Simulation summary

* 3R-MoSSe (R3m): GW (G0W0@PBE) calculated minimum direct band gap 2.040 eV
* GaAlO3 (R-3), at p = 1.5 GPa: HSE06@PBE calculated minimum direct band gap 6.033 eV [experiment: GaAlO3 (alloy, R-3c): band gap 6.45 eV (film, XPS energy-loss onset)]